Computed values

crystal & space group & case & method & result & measured \\
\hline
tungsten oxide (WO3) & Cmcm & uniaxially strained by +1.2% along [001] & r2SCAN & average volume per atom 14.1 Å3/atom & unstrained WO3 (P21/c): volume = 13.22 Å³/atom (diffraction) \\
iron nitride (Fe3N4) & Fd-3m & - & PBE+U & DOS near E_F (about ±0.4 eV) 0.405 states/eV per atom; spin polarization around the Fermi energy 32.56 %; maximum atom-resolved spin moment 3.211 μB & - \\
Nb3Mo3Co7 intermetallic & R3m & uniaxially strained by +2% along [0001] & LDA & cell length a 4.687 Å; lattice parameter c 25.72 Å; mass density 9.967 g cm⁻³; mean NN distance 2.456 Å; shortest Mo–neighbor distance in the first coordination shell 2.453 Å; longest Mo–neighbour distance in the first coordination sphere 2.993 Å & - \\
CdCl2 & R-3m & -1% uniaxial strain along [11-20] & PBE+D3(BJ) & average volume per atom 24.9 Å3/atom & unstrained CdCl2 (R-3m): volume = 24.94 Å³/atom (diffraction) \\